First-principles data

According to optB88-vdW, AlB2-type TiB2 (P6/mmm) has a calculated band gap of 0.00 eV. When it is measured, the band gap is 0 eV (a metal, no gap). At the HSE12 level, NiCu2Sn2 (P-6m2) shows an average volume per atom of 16.3 Å^3/atom. According to DFT (PBEsol), Cu2Hg2Ga2TeS5 (P1) (on the lattice of Cu2Hg2In2TeS5) has a wavenumber of the lowest-lying optical phonon at the Brillouin zone centre (negative if imaginary) of 32.45 cm^-1. At the GFN1-xTB (tight binding) level, In2GaN3 (P-3m1) (-1.5% uniaxial strain along [0001]) shows an average volume per atom of 13.0 Å^3/atom. According to HSE12, Ga4N3As (P3m1) ((10-10) biaxial strain, ε_∥ = +3%, ε_⊥ = 0) has a calculated band gap of 0.00 eV. At the HISS level, ZrInAl2 (I-4m2) (remark: without LO-TO splitting) shows a highest-frequency Γ mode without LO–TO splitting of 322 cm^-1. At the DFT (r2SCAN) level, V5Cr3 (R32) shows a formation enthalpy of 0.15 eV per atom. At the hybrid DFT (HSE06) level, K2AuBr3Cl (Amm2) shows a density of states N(E) averaged over approximately E_F ± 0.4 eV of 0.302 states/eV per atom, a Hill shear modulus of 5.91 GPa, an isotropic Young's modulus in the Voigt–Reuss–Hill (VRH) scheme of 15.09 GPa, a maximum phonon frequency at Γ (simulation cell) of 237.0 cm^-1, a Hill-averaged Poisson ratio of 0.277 and a longitudinal sound speed in the polycrystalline material of 2.239 km s⁻¹. According to DFT (PBEsol), Na2SrMgBi2 (P-4m2) has an average volume per atom of 33.9 Å^3/atom. At the TPSS level, ordered ZnS0.75Se0.25 (P3m1) shows a formation enthalpy of -0.74 eV per atom. At the hybrid DFT (HSE06) level, Zn2SnGeP4 (I-4) shows a formation enthalpy of -0.26 eV per atom. At the rev-vdW-DF2 level, Cu2InSnSb2 (R3m) shows an average volume per atom of 23.7 Å^3/atom. At the rev-vdW-DF2 level, Mg2Y6Ga3Si (I4mm) shows a density of states N(E) averaged over approximately E_F ± 0.4 eV of 0.701 states/eV per atom. At the DFT (r2SCAN) level, HgMn4S2Te3 (R3m) (keeping the HgZn4S2Te3 lattice) shows a mean NN distance of 2.505 Å and a Mn-site bond length averaged over the 4 nearest neighbours of 2.547 Å. At the DFT (PBEsol) level, GaNbO4 (C2/m) shows an average volume per atom of 12.5 Å^3/atom. Measurements on GaNbO4 (C2) find a volume of 12.59 Å³/atom (diffraction). At the hybrid DFT (HSE06) level, CsLiCdSe2 (I-4m2) shows a calculated band gap of 2.64 eV.